Computed values

With r2SCAN, we obtain for DyNiAl (P-62m) a mean atomic volume of 17.8 Å^3/atom. With r2SCAN, we obtain for ordered SrNi₂Sn₀.₅Si₀.₅ (P3̄m1, no. 164) a mean atomic volume of 20.0 Å^3/atom. With r²SCAN+rVV10, we obtain for CsRb4CuP2 (P63/mmc) a mean atomic volume of 35.1 Å^3/atom. With r²SCAN+rVV10, we obtain for C14H18ClNO3 (P-1) a mean atomic volume of 9.3 Å^3/atom. Calculations on the La-Pd-Bi compound La₅Pd₂Bi (I4/mcm, no. 140) with r2SCAN yield a mean atomic volume of 30.5 Å^3/atom. As measured, NbRhSi (Pnma) has a volume of 14.48 Å³/atom (diffraction). With r2SCAN, we obtain for niobium rhodium silicide (NbRhSi) (Pnma, no. 62) a mean atomic volume of 14.6 Å^3/atom. With r2SCAN, we obtain for the La-Ag-Zn compound La₄AgZn (P4/mmm, no. 123) a mean atomic volume of 30.9 Å^3/atom. Calculations on the Mg-In-Bi compound Mg₂In₃Bi₂ (C2/m, no. 12) with r²SCAN+rVV10 yield a mean atomic volume of 26.8 Å^3/atom. With r2SCAN, we obtain for barium zinc aluminum germanide (BaZn₂AlGe) (I4mm, no. 107) a mean atomic volume of 22.0 Å^3/atom. Calculations on rubidium rhodium sulfide (Rb₂Rh₃S₄) (Fmmm, no. 69) with r2SCAN yield a mean atomic volume of 24.0 Å^3/atom. With r²SCAN+rVV10, we obtain for TaOSe (P21/c) a mean atomic volume of 18.1 Å^3/atom. Calculations on TlBa2PuO6 (C2/m) with r2SCAN yield a mean atomic volume of 18.1 Å^3/atom. Calculations on LiH₄IO₆·H₂O (P1̄, no. 2) with r²SCAN+rVV10 yield a mean atomic volume of 8.8 Å^3/atom. With r2SCAN, we obtain for YSc3Zn2 (Pmc21) a mean atomic volume of 21.9 Å^3/atom. With r2SCAN, we obtain for F₁₂PRb₆ (R3̄, no. 148) a mean atomic volume of 23.6 Å^3/atom. Calculations on the Y-Co-Pt compound Y₄CoPt (C2/c, no. 15) with r2SCAN yield a mean atomic volume of 25.4 Å^3/atom. Calculations on SrCdCl4 (I41/a) with r²SCAN+rVV10 yield a mean atomic volume of 26.7 Å^3/atom. With r2SCAN, we obtain for barium gallium silicide (Ba₂Ga₃Si) (Fmmm, no. 69) a mean atomic volume of 27.9 Å^3/atom. Calculations on potassium actinium rhodium oxide (K₂Ac₂RhO₇) (R3̄c, no. 167) with r2SCAN yield a mean atomic volume of 15.6 Å^3/atom. As measured, K4BeAs2 (R-3m) has a volume of 34.33 Å³/atom (diffraction). Calculations on potassium beryllium arsenide (K₄BeAs₂) (R3̄m, no. 166) with r²SCAN+rVV10 yield a mean atomic volume of 33.6 Å^3/atom. Calculations on radium manganese protactinium sulfide (Ra₃MnPaS₆) (R3̄c, no. 167) with r²SCAN+rVV10 yield a mean atomic volume of 27.6 Å^3/atom. With r²SCAN+U, we obtain for barium scandium uranium oxide (Ba₂ScUO₆) (Fm3̄m, no. 225) a mean atomic volume of 15.4 Å^3/atom. With r2SCAN, we obtain for SrCa6Ir (C2/c) a mean atomic volume of 40.6 Å^3/atom. With r2SCAN, we obtain for Nb3Fe (Pm-3n) a mean atomic volume of 16.6 Å^3/atom.